Computed values

Q: What does r2SCAN meta-GGA give for lithium gallium oxide in #33?
A: The volume is 10.7 Å³/atom.
Experiment gives LiGaO2 (Pna21) a volume of 10.75 Å³/atom (diffraction).

Task: estimate the r²SCAN+rVV10 result for In10 Mg1 S8 Se8 in #166.
Answer: energy above competing phases 30 meV/atom

Task: estimate the HSE06 hybrid DFT result for Al3 Lu3 O12 V2 in #230.
Answer: calculated least direct gap 3.19 eV and calculated band gap with spin-orbit coupling 3.19 eV

Task: estimate the r2SCAN meta-GGA result for Ga2 S2 Sc4 Si2 Sr1 Y1 in #63 (remark: the magnetic order is undecided).
Answer: net moment 0.02 μB/atom